First-principles data

When Y2AgSn (P4/mmm) is calculated with DFT-HSE06, the volume is 25.5 Å³/atom.
When trigonal ZrLu$_{2}$N$_{3}$ (P$\bar{3}$m1) is calculated with DFT-PBEsol, the volume is 12.5 Å³/atom.
We ran DFT-PBEsol on rhombohedral Al$_{3}$InAs$_{2}$Sb$_{2}$ (R3m) and found that its volume is 27.3 Å³/atom.
When CoPtF6 (R-3) (-1.6% biaxial strain in the (10-10) plane) is calculated with DFT-HSE06, the volume is 12.8 Å³/atom. Experiment gives unstrained CoPtF6 (R-3) a volume of 12.46 Å³/atom (diffraction).
When IrCuGa4 (I422) is calculated with PET-OMat-S (machine-learned potential), the volume is 15.9 Å³/atom.
When tetragonal Ag$_{4}$Pt$_{4}$Pd (I4/mmm) is calculated with DFT-r2SCAN, the volume is 15.9 Å³/atom.
When rhombohedral HgMgO$_{2}$ (R$\bar{3}$m) (at 8 GPa) is calculated with MACE-MPA-0 (machine-learned potential), the volume is 12.9 Å³/atom.
We ran DFT-r2SCAN on cubic AlPtMoW (F$\bar{4}$3m) and found that its volume is 15.2 Å³/atom.
We ran DFT-PBEsol on tetragonal Rh$_{2}$LaP$_{2}$ (I4/mmm) and found that its volume is 17.0 Å³/atom.
We ran DFT-PBEsol on rhombohedral ZnHgS$_{2}$ (R3m) and found that its volume is 22.1 Å³/atom.
We ran OFR2 on InBiS2 (P2/c) and found that its volume is 25.3 Å³/atom.
When InAl3Sb4 (Cm) is calculated with PBE0+SOC, the volume is 30.6 Å³/atom.
When monoclinic PbNiZr$_{2}$ (P2$_{1}$/m) is calculated with DFT-PBEsol, the volume is 20.1 Å³/atom.
We ran DFT (LDA) on tetragonal MnK$_{2}$Cl$_{4}$Br$_{2}$ (I4/mmm) (+2.4% (001) biaxial strain) and found that its volume is 24.4 Å³/atom.
We ran r2SCAN+D3(BJ) on rhombohedral Y$_{2}$CBr$_{2}$ (R$\bar{3}$m) and found that its volume is 23.6 Å³/atom.
We ran SG4 on rhombohedral In$_{2}$B$_{3}$As$_{2}$Sb$_{3}$ (R3m) and found that its volume is 21.0 Å³/atom.
We ran DFT-r2SCAN on orthorhombic BaZnO$_{2}$ (barium zinc oxide) (Cmcm) (-1.5% (001) biaxial strain) and found that its volume is 15.2 Å³/atom. As measured, unstrained BaZnO2 (P3121) has a volume of 16.84 Å³/atom (diffraction).
When Ga2SnTe (I-42d) is calculated with DFT (LDA), the volume is 29.1 Å³/atom.
We ran DFT-r2SCAN on CdHg2TeSSe (P21) and found that its volume is 29.9 Å³/atom.
We ran SCAN+rVV10 on Hf4S3Se2Te3 (P3m1) and found that its volume is 25.7 Å³/atom.
We ran PET-MAD-S 1.6+D3(BJ) (machine-learned potential) on trigonal Au$_{3}$RbTe$_{2}$ (P$\bar{3}$m1) and found that its volume is 32.1 Å³/atom.
When rhombohedral Sn$_{2}$GePb$_{5}$ (R3m) is calculated with rev-vdW-DF2, the volume is 39.9 Å³/atom.
We ran DFT-PBEsol on CdPb5S2Se4 (P1) (remark: doubtful: two programs disagree under PBEsol) and found that its volume is 26.7 Å³/atom.
We ran DFT-r2SCAN on tetragonal ZnCu$_{2}$SiTe$_{4}$ (I$\bar{4}$) and found that its volume is 26.6 Å³/atom.